Computed values

1. Sr16Co7MnTe8O48 [P-1]: r²SCAN+U (remark: the magnetic order is undecided) maximum local magnetic moment 4.17 Bohr magnetons, saturation magnetization 0.02 T, lowest energy among non-FM spin configurations, referenced to FM -16 meV per magnetic atom
2. UIrSi [Pnma]: r²SCAN+rVV10 maximum local magnetic moment 1.86 Bohr magnetons, saturation magnetization 0.00 T, magnitude of the spin polarization at the Fermi level 0.00 %, lowest energy among non-FM spin configurations, referenced to FM -59 meV per magnetic atom
3. CdCr₂Se₄ spinel: r²SCAN+U maximum local magnetic moment 3.04 Bohr magnetons, saturation magnetization 0.44 T, lowest energy among non-FM spin configurations, referenced to FM 18 meV per magnetic atom [experiment: saturation magnetisation = 0.45 T (extrapolated to 0 K)]
4. double perovskite Sr₂CoTeO₆: DFT-HSE06 maximum local magnetic moment 2.63 Bohr magnetons, saturation magnetization 0.00 T, lowest energy among non-FM spin configurations, referenced to FM -13 meV per magnetic atom [experiment: ordered moment = 2.15 μB (for Co, 2.9 K, neutron powder diffraction)]
5. Cu₄Al₇GeO₁₆ [P2/m]: r²SCAN+U (remark: the magnetic order is undecided) maximum local magnetic moment 0.59 Bohr magnetons, saturation magnetization 0.00 T, magnitude of the spin polarization at the Fermi level 0.00 %, lowest energy among non-FM spin configurations, referenced to FM -1 meV per magnetic atom
6. Cu8CoMn7O16 [P-1]: r²SCAN+U (remark: the magnetic order is undecided) maximum local magnetic moment 3.44 Bohr magnetons, saturation magnetization 0.95 T, magnitude of the spin polarization at the Fermi level 100 %, lowest energy among non-FM spin configurations, referenced to FM 2 meV per magnetic atom
7. MnFe₃Al₄ [P4/mmm]: DFT-r2SCAN maximum local magnetic moment 2.98 Bohr magnetons, saturation magnetization 0.06 T, magnitude of the spin polarization at the Fermi level 14 %, lowest energy among non-FM spin configurations, referenced to FM -78 meV per magnetic atom
8. Fe₄Pd₅ [I4/mmm]: DFT-r2SCAN maximum local magnetic moment 3.29 Bohr magnetons, saturation magnetization 1.34 T, magnitude of the spin polarization at the Fermi level 72 %, lowest energy among non-FM spin configurations, referenced to FM 32 meV per magnetic atom
9. NiRh₄Ge₂ [R-3m]: DFT-r2SCAN maximum local magnetic moment 0.98 Bohr magnetons, saturation magnetization 0.20 T, magnitude of the spin polarization at the Fermi level 11 %, lowest energy among non-FM spin configurations, referenced to FM 17 meV per magnetic atom
10. Ba2Mg2MnF10 [C2/m]: r²SCAN+U (remark: the magnetic order is undecided) maximum local magnetic moment 4.18 Bohr magnetons, saturation magnetization 0.28 T, lowest energy among non-FM spin configurations, referenced to FM 0.0 meV per magnetic atom
11. MnGe₂Se₄ [Cc]: DFT-r2SCAN maximum local magnetic moment 4.24 Bohr magnetons, saturation magnetization 0.00 T, lowest energy among non-FM spin configurations, referenced to FM -13 meV per magnetic atom
12. Ba3AlO5 [P4/mbm]: r²SCAN0 maximum local magnetic moment 0.43 Bohr magnetons, saturation magnetization 0.08 T
13. Zr₂Co₂Zn [Immm]: DFT-r2SCAN maximum local magnetic moment 0.93 Bohr magnetons, saturation magnetization 0.00 T, magnitude of the spin polarization at the Fermi level 0.00 %, lowest energy among non-FM spin configurations, referenced to FM -7 meV per magnetic atom
14. LiCrGeO₄ [P4₃22]: r²SCAN+U+rVV10 maximum local magnetic moment 2.42 Bohr magnetons, saturation magnetization 0.00 T, lowest energy among non-FM spin configurations, referenced to FM -19 meV per magnetic atom
15. ZnCoFe₄O₈ [F-43m]: DFT-r2SCAN (remark: the magnetic order is undecided) maximum local magnetic moment 3.90 Bohr magnetons, saturation magnetization 0.00 T, lowest energy among non-FM spin configurations, referenced to FM -85 meV per magnetic atom [experiment: Co0.5Zn0.5Fe2O4 (alloy, Fd-3m): saturation moment per atom = 0.8286 μB (nanostructure, 4 K, VSM to 10 T)]
16. MnNi₄Al₃ [R-3m]: DFT-r2SCAN (remark: the magnetic order is undecided) maximum local magnetic moment 3.63 Bohr magnetons, saturation magnetization 0.00 T, magnitude of the spin polarization at the Fermi level 0.00 %, lowest energy among non-FM spin configurations, referenced to FM -4 meV per magnetic atom